Simulation summary

- FrPbBi in Imm2, (010) surface, 14.3 Å film: HSE06 hybrid DFT calculated smallest direct gap 1.101 eV
- In2AlP3 in P3m1, Mg substituting for In (site 3 of 4), 1 in 16: DFT (PBEsol) (remark: doubtful: the moment doesn't fit the electron count, so bands are partly filled on this k-mesh) net spin moment of the cell 0.547 μB, largest spin moment on one atom 0.052 μB
- SmPdP in P63/mmc, no. 194: HSE06 hybrid DFT density of states within about 0.4 eV of the Fermi level 0.859 states/eV per atom, spin polarisation near the Fermi level 86.40 %, largest spin moment on one atom 5.189 μB
- ordered HfS1.5Se0.5 in P21/m, no. 11, neutral S vacancy (VS) (site 2 of 3), supercell of 24 atoms: rVV10 calculated gap between filled and empty levels 0.000 eV
- Lu2Si2O7 in C2/m, no. 12, substitutional Ta on the Lu site (TaLu), 25% Ta doping: r2SCAN+SOC calculated widest gap near the Fermi level 3.885 eV, calculated gap between filled and empty levels 0.584 eV [experimental value: undoped Lu2Si2O7 (C2/m): optical gap = 7.15 eV (10 K, exciton peak in synchrotron VUV luminescence excitation)]
- SrLa2Ag in P4mm, no. 99, substitutional Y on the Sr site (YSr), 1 out of 8: HSE06 hybrid DFT density of states within about 0.4 eV of the Fermi level 1.029 states/eV per atom
- YPt2Cu2 in I4/mmm, no. 139, (100) surface plane, d_slab = 7.5 Å: HSE06 hybrid DFT density of states within about 0.2 eV of the Fermi level 0.222 states/eV per atom
- AlV3O6 in Cm, no. 8: r2SCAN meta-GGA volume 9.9 Å³ per atom
- SnPt2STe2Se3 in Cm: HSE03 (remark: doubtful: it includes the strain energy of another functional's geometry) energy of mixing from SnPt2SSe5 and SnPt2STe5 in the Cm structure -4.273 meV/atom
- WPt5 in Cmmm, no. 65, (010) surface plane, d_slab = 5.9 Å: HSE12s (remark: doubtful: it includes the strain energy of another functional's geometry) surface energy 1.77 J/m²
- Y3Cu8Ga in Cm, no. 8, substitutional Pd on the Cu site (PdCu) (site 2 of 4), 1 out of 24: r2SCAN meta-GGA substitution energy -1.16 eV
- Ta2MoMn in P4/mmm, no. 123, substitutional vanadium on the Ta site, 1 out of 16: r2SCAN+SOC substitution energy 0.38 eV
- RhCo in I41/amd, no. 141, (101) surface plane, d_slab = 13.0 Å: BLYP work function 3.90 eV
- CuGaAl in P4/nmm, no. 129: MGGAC density of states within about 0.4 eV of the Fermi level 0.263 states/eV per atom
- V2GaC in R3m, no. 160, (11-20) surface plane, d_slab = 4.3 Å: MACE-MPA-0 (machine-learned potential) surface energy 2.62 J/m²
- Mo2Ni in I4/mcm, no. 140: DFT (PBEsol) energy of formation 0.06 eV per atom